Compound	Space group	Case	Functional	Result	expt.
C5H5Cl3Zr	P2_1/m	at 1.5 GPa	HSE06+D3	lattice constant a 6.334 Å; lattice constant b 10.40 Å; lattice constant c 6.542 Å; density 2.247 g/cm³; mean distance to the nearest neighbour 1.443 Å; mean distance from the Zr site to its 8 nearest neighbours 2.425 Å	-
NbS8Sn2Zr	Pm	-	r²SCAN+D3(BJ)	lattice constant a 6.431 Å; lattice constant b 3.600 Å; lattice constant c 11.71 Å; density 4.152 g/cm³; mean distance to the nearest neighbour 2.507 Å; β of the conventional cell 90.38 °	-
Ru3V2Y	P4/mmm	-	r2SCAN	lattice constant a 3.020 Å; lattice constant c 10.19 Å; density 8.827 g/cm³; mean distance to the nearest neighbour 2.616 Å; shortest distance from Ru to its first shell of neighbours 2.507 Å; longest distance from Ru to its first shell of neighbours 3.020 Å	-
AgCd2GaS4	Pmn21	-3.6% uniaxial strain along [001]	r2SCAN	lattice constant a 8.270 Å; lattice constant b 7.016 Å; lattice constant c 6.396 Å; density 4.749 g/cm³; mean distance to the nearest neighbour 2.371 Å; shortest distance from Ag to its first shell of neighbours 2.551 Å	AgCd2GaS4 (Pmn21): a = 8.139, b = 6.939, c = 6.601 Å (293 K, diffraction, on the paper's own axes); unstrained AgCd2GaS4 (orthorhombic, Pmn21): density 4.7557 g/cm³ (X-ray density)
ordered Ta0.2Nb0.8Ru	P2/m	+1.6% uniaxial strain along [001]	r2SCAN	lattice constant a 6.903 Å; lattice constant b 3.057 Å; lattice constant c 7.578 Å; density 11.06 g/cm³; mean distance to the nearest neighbour 2.649 Å; shortest distance from Ta to its first shell of neighbours 2.646 Å	-
I2La2Pb	R-3m	-0.5% biaxial strain in the (001) plane	HSE06+D3	lattice constant a 4.630 Å; lattice constant c 32.87 Å; density 6.031 g/cm³; mean distance to the nearest neighbour 3.257 Å; shortest distance from La to its first shell of neighbours 3.223 Å; longest distance from La to its first shell of neighbours 3.311 Å	-
Ge2PbSi	Amm2	+1.6% uniaxial strain along [100]	r2SCAN	lattice constant a 4.210 Å; lattice constant b 8.399 Å; lattice constant c 11.90 Å; density 6.004 g/cm³; mean distance to the nearest neighbour 2.494 Å; shortest distance from Si to its first shell of neighbours 2.404 Å	-
Pd7Sn	Fm-3m	-	r2SCAN	lattice constant a 7.919 Å; density 11.55 g/cm³; mean distance to the nearest neighbour 2.800 Å	-
Co2Cu3Ni6Ru4	C2/m	-0.75% uniaxial strain along [010]	PBEsol	lattice constant a 4.432 Å; lattice constant b 7.610 Å; lattice constant c 10.16 Å; density 10.32 g/cm³; mean distance to the nearest neighbour 2.494 Å; shortest distance from Co to its first shell of neighbours 2.494 Å	-
C24H16F4I2N2	P-1	+1.2% uniaxial strain along [010]	rVV10	lattice constant a 6.115 Å; lattice constant b 9.233 Å; lattice constant c 10.81 Å; density 2.036 g/cm³; mean distance to the nearest neighbour 1.244 Å; shortest distance from C to its first shell of neighbours 1.088 Å	C24H16F4I2N2 (P-1): a = 6.899, b = 9.007, c = 10.535 Å (single crystal, 173 K, single-crystal X-ray diffraction, on the paper's own axes)
AgCo6Ni	P4/mmm	at 9 GPa	r2SCAN	lattice constant a 3.550 Å; lattice constant c 7.065 Å; density 9.701 g/cm³; mean distance to the nearest neighbour 2.452 Å; shortest distance from Ag to its first shell of neighbours 2.510 Å; longest distance from Ag to its first shell of neighbours 2.578 Å	-
C2Hf2TiW3	P3m1	+1.5% biaxial strain in the (0001) plane	r2SCAN	lattice constant a 3.095 Å; lattice constant c 14.64 Å; density 13.40 g/cm³; mean distance to the nearest neighbour 2.365 Å; shortest distance from W to its first shell of neighbours 2.135 Å; longest distance from W to its first shell of neighbours 2.148 Å	-